DFT results

At the DFT (r2SCAN) level, Al3AsSb2 [Cm] shows a density of states within about 0.2 eV of the Fermi level of 0.478 states/eV per atom.
According to DFT (PBEsol), In2ZrC [P63/mmc] has a density of states within about 0.2 eV of the Fermi level of 0.820 states/eV per atom, a shear modulus (Hill average) of 38.54 GPa, a Young's modulus (Hill average) of 102.6 GPa, an elastic constant C11 of 154.9 GPa, an elastic constant C12 of 77.17 GPa and an elastic constant C13 of 64.87 GPa.
At the PBEsol+SOC level, Sc2Ni4AlSi3 [P-4m2] shows a density of states within about 0.2 eV of the Fermi level of 0.577 states/eV per atom.
At the HSE06+D3(BJ) level, HfNbS4 [P2/m] shows a density of states within about 0.2 eV of the Fermi level of 0.319 states/eV per atom.
At the HLE17 level, Cu [Fm-3m] (+1.5% uniaxial strain along [001]) shows a density of states within about 0.2 eV of the Fermi level of 0.251 states/eV per atom and a mean Fermi velocity of 13.13 10⁵ m/s.
At the DFT (r2SCAN) level, Mn7Ni [Pmmm] (remark: doubtful) shows a density of states within about 0.2 eV of the Fermi level of 0.914 states/eV per atom, a spin polarisation near the Fermi level of -4.09 % and a largest spin moment on one atom of 2.788 μB.
According to DFT (r2SCAN), Mg2TiCd [P4/mmm] has a density of states within about 0.2 eV of the Fermi level of 0.895 states/eV per atom, a mean Fermi velocity of 3.309 10⁵ m/s, a shear modulus (Hill average) of 26.57 GPa, a Young's modulus (Hill average) of 70.41 GPa, an elastic constant C11 of 79.61 GPa and an elastic constant C12 of 73.53 GPa.
At the HSE03 level, NiAl3 [P63/mmc] shows a density of states within about 0.2 eV of the Fermi level of 0.361 states/eV per atom.
At the DFT (r2SCAN) level, Cu2FeAlO4 [P-3m1] (remark: doubtful: the run may have ended in a false, metastable or unconverged electronic or spin state) shows a density of states within about 0.2 eV of the Fermi level of 0.431 states/eV per atom, a spin polarisation near the Fermi level of 10.15 % and a largest spin moment on one atom of 2.562 μB.
At the DFT-LDA level, stannite copper manganese tin sulfide [I-42m] (uniaxial strain ε = +1% along [001]) shows a density of states within about 0.2 eV of the Fermi level of 0.177 states/eV per atom, a spin polarisation near the Fermi level of 27.87 % and a largest spin moment on one atom of 4.175 μB. As measured, unstrained Cu2MnSnS4 (I-42m) has an ordered moment of 4.28 μB (single crystal, for Mn, 2 K, single-crystal neutron diffraction).
At the DFT (PBEsol) level, Sc3PtMn2 [P4/mmm] shows a density of states within about 0.2 eV of the Fermi level of 0.961 states/eV per atom, a spin polarisation near the Fermi level of -54.09 % and a largest spin moment on one atom of 1.972 μB.
At the DFT (PBEsol) level, Mn2FePb [P4/mmm] (remark: doubtful) shows a density of states within about 0.2 eV of the Fermi level of 0.801 states/eV per atom, a spin polarisation near the Fermi level of -32.31 %, a largest spin moment on one atom of 2.877 μB, a magnetocrystalline anisotropy (positive for an easy axis) of -0.335 meV/atom, a magnetocrystalline anisotropy per volume (positive for an easy axis) of -3.686 MJ/m³ and an orbital moment of the most magnetic element of 0.003 μB.
At the vdW-DF-C09 level, In6Te2S [C2/m] shows a density of states within about 0.2 eV of the Fermi level of 0.281 states/eV per atom.
At the DFT (PBEsol) level, YIr2In [P63/mmc] (+4.5% strain along the [1-100] axis, no transverse cell relaxation) (remark: doubtful: the average over energy may be far from the value at the Fermi level itself, and can even change the other way) shows a density of states within about 0.2 eV of the Fermi level of 1.110 states/eV per atom.
According to DFT (r2SCAN), Cu2TeSe6 [P-31m] (remark: doubtful) has a density of states within about 0.2 eV of the Fermi level of 0.599 states/eV per atom.
According to MS-PBEl, CrPd2Au6 [C2/m] has a density of states within about 0.2 eV of the Fermi level of 0.445 states/eV per atom, a spin polarisation near the Fermi level of 27.34 % and a largest spin moment on one atom of 3.593 μB.
According to DFT (PBEsol), A15 V3Ir [Pm-3n] has a density of states within about 0.2 eV of the Fermi level of 0.660 states/eV per atom.
According to DFT (r2SCAN), AuLi2 [Immm] has a density of states within about 0.2 eV of the Fermi level of 0.257 states/eV per atom and a mean Fermi velocity of 8.449 10⁵ m/s.
According to HSE03, CuInSb [I4mm] (with the lattice vectors of AgInSb) has a density of states within about 0.2 eV of the Fermi level of 0.394 states/eV per atom.
According to SCAN+rVV10, ZrTiVN3 [P3m1] (ε_biax = -3% in the (11-20) plane) has a density of states within about 0.2 eV of the Fermi level of 0.509 states/eV per atom.
At the DFT (PBEsol) level, LuAuP2 [P4/nmm] shows a density of states within about 0.2 eV of the Fermi level of 0.361 states/eV per atom.
According to DFT (r2SCAN), Hf5ZrO3 [R3] has a density of states within about 0.2 eV of the Fermi level of 0.222 states/eV per atom, a shear modulus (Hill average) of 109.4 GPa, a Young's modulus (Hill average) of 274.2 GPa, an elastic constant C11 of 332.4 GPa, an elastic constant C12 of 105.2 GPa and an elastic constant C13 of 119.2 GPa.
According to DFT (PBEsol), Eu2MnH6 [P-3m1] (on the lattice of Eu2MgH6) has a density of states within about 0.2 eV of the Fermi level of 1.778 states/eV per atom, a spin polarisation near the Fermi level of 83.95 % and a largest spin moment on one atom of 6.636 μB.
According to DFT (PBEsol), ScTi2NiO6 [R3] has a density of states within about 0.2 eV of the Fermi level of 0.500 states/eV per atom, a spin polarisation near the Fermi level of -94.57 % and a largest spin moment on one atom of 1.179 μB.
At the DFT (r2SCAN) level, Ti2WRu3Si3 [Amm2] (with the lattice vectors of Zr2WRu3Si3) shows a density of states within about 0.2 eV of the Fermi level of 0.669 states/eV per atom.
At the DFT-LDA level, NbFe2 [Fd-3m] (non-spin-polarized) shows a density of states within about 0.2 eV of the Fermi level of 1.482 states/eV per atom.
At the DFT (PBEsol) level, Ti3MoAl2 [P4/mmm] (pressure: 2 GPa) shows a density of states within about 0.2 eV of the Fermi level of 0.650 states/eV per atom.
According to hybrid DFT (HSE06), BaIrRh2In4 [R-3m] (ε_biax = +3% in the (11-20) plane) has a density of states within about 0.2 eV of the Fermi level of 0.425 states/eV per atom, an energy relative to the unstrained cell of 15.09 meV/atom and a mean in-plane stress, positive in tension of 3.351 GPa.
At the DFT (PBEsol) level, RuGaCl6 [R-3] shows a density of states within about 0.2 eV of the Fermi level of 0.553 states/eV per atom, a spin polarisation near the Fermi level of -57.80 %, a shear modulus (Hill average) of 28.56 GPa, a Young's modulus (Hill average) of 70.07 GPa, an elastic constant C11 of 71.08 GPa and an elastic constant C12 of 16.04 GPa.
At the vdW-DF3-opt2 level, Ag3BiSe4 [I-42m] shows a density of states within about 0.2 eV of the Fermi level of 0.576 states/eV per atom.
According to DFT (r2SCAN), W2Mn3Co [R-3m] (with the lattice vectors of Nb2Mn3Co) has a density of states within about 0.2 eV of the Fermi level of 1.043 states/eV per atom.
According to DFT (PBEsol), HfTi2Cr2N5 [R3m] (ε_biax = +2.4% in the (0001) plane) has a density of states within about 0.2 eV of the Fermi level of 0.385 states/eV per atom, a spin polarisation near the Fermi level of 2.73 %, a largest spin moment on one atom of 2.244 μB, an energy relative to the unstrained cell of 17.48 meV/atom and a mean in-plane stress, positive in tension of 12.35 GPa.